First-principles data

crystal & symmetry & case & theory & result & experiment \\
\hline
rock-salt PbTe & - & - & DFT-PBE & longitudinal sound speed in the polycrystalline material 2.995 km s⁻¹; transverse wave speed cT in a polycrystalline solid 1.740 km s⁻¹; elastic Debye temperature θD 175.1 K & longitudinal speed of sound = 2807 m/s, transverse speed of sound = 1600 m/s, or 1.6 km/s (NaCl type), Debye temperature = 125 K (cubic, single crystal) \\
AlInO₃ & R3m & +2.4% biaxial strain in the (0001) plane & PBEsol on HSE06 bands with spin–orbit coupling & directionally averaged electron mobility at room temperature 289.6 cm² V⁻¹ s⁻¹; average electron mobility in the strained plane at room temperature 311.4 cm² V⁻¹ s⁻¹; 300 K electron mobility, perpendicular to the plane of strain 246.0 cm² V⁻¹ s⁻¹ & - \\
cubic Laves phase Al₂Lu & Fd3̄m & - & DFT-PBEsol & isotropic Poisson ratio (VRH) 0.197; longitudinal sound speed in the polycrystalline material 5.155 km s⁻¹; transverse wave speed cT in a polycrystalline solid 3.168 km s⁻¹; elastic Debye temperature θD 391.0 K & Debye temperature = 269 K (MgCu2 type, from Bloch-Grüneisen fit to resistivity, Bloch-Grüneisen resistivity fit) \\
orthorhombic FeS₂ & - & - & PET-OMat-S (machine-learned potential) & V/N 13.6 Å^3/atom & volume = 13.61 Å³/atom (diffraction) \\
AlCo₂Mo & P4/mmm & - & DFT-PBEsol & elastic Debye temperature θD 599.5 K & - \\
NTaW & P3m1 & - & AM05 & ΔHf -0.55 eV atom⁻¹ & - \\
Al2BP3 & P3m1 & -0.8% biaxial strain in the (0001) plane & PET-OMat-S (machine-learned potential) & strain energy 1.348 meV per atom; mean in-plane stress σ∥ (positive = tensile) -1.534 GPa & - \\
CNNaO & R3m & +0.5% biaxial strain in the (0001) plane & DFT-r2SCAN & electron band mass 0.63 m_0 & - \\